DFT results

Formula & Symmetry & Case & Functional & Remark & Volume per atom [Å^3/atom] & experimental value \\
\hline
In & I4/mmm & +2% uniaxial strain along [001] & PBEsol+D3 & - & 24.7 & unstrained In (I4/mmm): volume 25.49 Å³/atom (diffraction) \\
MoTaV4Zr2Ge4 & I4mm, No. 107 & - & DFT (r2SCAN) & - & 15.8 & - \\
In4Ni & I4/mmm, No. 139 & - & PET-OMat-S (machine-learned potential) & - & 22.8 & - \\
AlPt4Fe3 & Pmmm, No. 47 & - & DFT (r2SCAN) & - & 14.0 & - \\
Ba4SnGeBi4 & Cm & -1.2% biaxial strain in the (010) plane & DFT (r2SCAN) & - & 38.2 & - \\
RuPd6Fe & P4/mmm, No. 123 & - & DFT (PBEsol) & doubtful & 14.2 & - \\
ZnSnMg2O4 & P2/m, No. 10 & external pressure of 8 GPa & hybrid DFT (HSE06) & - & 10.8 & - \\
rock-salt InP & Fm-3m & - & DFT (r2SCAN) & - & 20.7 & InP (F-43m): volume 25.41 Å³/atom (diffraction) \\
MgHg3SeTe3 & R3m & - & DFT (PBEsol) & - & 32.5 & - \\
C3F6 & P-1, No. 2 & external pressure of 2 GPa & r²SCAN+D3(BJ) & - & 10.9 & - \\
Sn2MgPbSe4 & Cmmm, No. 65 & - & DFT-LDA & - & 25.3 & - \\
CuIrRuNb & Pmmm, No. 47 & +1.2% equibiaxial strain in (001) & vdW-DF & - & 15.2 & - \\
NaLaBaS3 & Cmcm, No. 63 & - & DFT (r2SCAN) & - & 27.4 & - \\
B7NP3As3 & R3m, No. 160 & - & GFN1-xTB (tight binding) & - & 11.7 & - \\
CaC2 (calcium carbide) & I4/mmm, No. 139 & - & optB88-vdW & - & 15.8 & CaC2 (P-1): volume 16.32 Å³/atom (diffraction) \\
Cu7Li3 & C2/m, No. 12 & - & DFT (PBEsol) & - & 11.6 & - \\
FeCuLuBaO5 & P4mm, No. 99 & - & MACE-MPA-0 (machine-learned potential) & not the ground state & 13.5 & volume 12.58 Å³/atom (diffraction) \\
Sn4Au2La3 & C2/m, No. 12 & - & hybrid DFT (HSE06) & - & 27.9 & - \\
Al4Ga4Te3SeS4 & P3m1, No. 156 & uniaxial strain ∥ [11-20]: -3% & rev-vdW-DF2 & - & 25.2 & - \\
ZnNi3La2Sb4 & P-4m2, No. 115 & uniaxial strain ∥ [110]: +1% & PET-OMat-S (machine-learned potential) & - & 21.3 & - \\
Ca3SrO12 & C2, No. 5 & - & DFT (r2SCAN) & - & 12.7 & - \\
Ag2FeCuP2O8 & P-4 & - & SevenNet-0 (machine-learned potential) & doubtful: it relaxed to a cell whose proportions differ from the given one's by over 8% & 14.5 & - \\
Mo4Ti3 & I4/mmm, No. 139 & -0.8% equibiaxial strain in (001) & PET-MAD-S 1.6 (machine-learned potential) & - & 16.1 & - \\
GdSH & P4/nmm, No. 129 & - & DFT (r2SCAN) & - & 15.9 & - \\